Calculated properties

Compound; Symmetry; Theory; Result; measured
Ru2FeSn; Fm-3m; DFT (r2SCAN); volume 14.8 Å3/atom; volume 14.91 Å³/atom (diffraction)
orthorhombic Li₂AgBi; Cmcm, no. 63; hybrid DFT (HSE06); calculated direct gap Eg^dir 0.58 eV; -